DFT (r2SCAN) run on monoclinic Cs3HgF6 in P21/c finished: electron density-of-states effective mass = 26 m_0, Nc at 300 K = 3.2e+21 cm⁻³, ΔE to next CB (same spin) = 0.00 eV, hole mass = 9.9 m_0, density-of-states mass md* for holes = 10 m_0, effective density of states in the valence band at 300 K = 8.3e+20 cm⁻³
DFT (r2SCAN) run on monoclinic V3Sb2 in C2/m finished: bulk modulus = 61 GPa
r²SCAN+rVV10 run on trigonal Sr3Mn2Cu2Sb4 in P-3m1 finished: max. atomic-sphere spin moment ms = 4.22 Bohr magnetons
DFT (r2SCAN) run on monoclinic Na3ThBr7 in Cm finished: r2SCAN Eg w/o SOC = 3.95 eV
r²SCAN+U run on rhombohedral lanthanum titanium trioxide (LaTiO3) in R-3c finished: max. atomic-sphere spin moment ms = 0.63 Bohr magnetons, mean spin-splitting energy over the uppermost 1 eV of the occupied bands = 0.003 eV, mean spin splitting ⟨ΔEs⟩ of the empty bands (lowest 1 eV) = 0.018 eV, min E(other magnetic orders) − min E(altermagnetic orders) = 0.5 meV per magnetic atom [measured: LaTiO3 (orthorhombically distorted perovskite, Pnma): ordered moment = 0.46 μB (for Ti, neutron scattering)]
DFT (r2SCAN) run on cubic TiCoRuSn in F-43m finished: formation enthalpy = -0.4 eV/atom
hybrid DFT (HSE06) run on monoclinic NdCl3·6H2O in P2/c (remark: 4f levels left out) finished: calculated bandgap energy = 7.0 eV
DFT (r2SCAN) run on cubic YMg2In in F-43m finished: Fermi-level density of states = 0.27 per eV per atom
DFT (r2SCAN) run on orthorhombic gallium tantalate (GaTaO4) in Pna21 finished: NN Ga–O separation = 1.89 Å, NN Ta–O separation = 1.91 Å
DFT (r2SCAN) run on tetragonal MgMnCu4Zn2 in P4/mmm finished: NN Cu–Zn separation = 2.55 Å, NN Mn–Cu separation = 2.55 Å, NN Mg–Cu separation = 2.61 Å
r²SCAN+rVV10 run on tetragonal Na4LiBi5 in P4/mmm finished: CIELAB lightness = 88, a* (CIELAB colour) = 0.00, b* value = -1, C* (CIELAB color) = 1
r²SCAN+rVV10 run on tetragonal Ba2PaSe2S2 in I4/mmm finished: cell volume per atom = 32 Å^3/atom